Simulation summary

At the optB88-vdW level, Cd12Ge17B8O58 (P-4) shows a cell parameter a of 15.079 angstrom and a lattice constant c of 4.744 angstrom. Experimentally, it has a = 14.928, c = 4.697 Å (293 K, diffraction). At the PBE level, NiYGe3 (Cmmm) shows a cell parameter a of 4.111 angstrom, a lattice parameter b of 21.702 angstrom and a lattice constant c of 4.104 angstrom. Experimentally, it has a = 4.06, b = 21.529, c = 4.063 Å (SmNiGe3-type orthorhombic, powder XRD, on the paper's own axes). At the r2SCAN+D4 level, cubic silicon diphosphate (Pa-3) shows a cell parameter a of 7.640 angstrom. As measured, SiP2O7 (Pa-3) has a = 7.46 Å (cubic high-temperature form, X-ray powder diffraction). According to rev-vdW-DF2, orthorhombic palladium monogermanide has a cell parameter a of 5.811 angstrom, a lattice parameter b of 3.577 angstrom and a lattice constant c of 6.275 angstrom. When it is measured, a = 5.782, b = 3.481, c = 6.259 Å (diffraction, on the paper's own axes).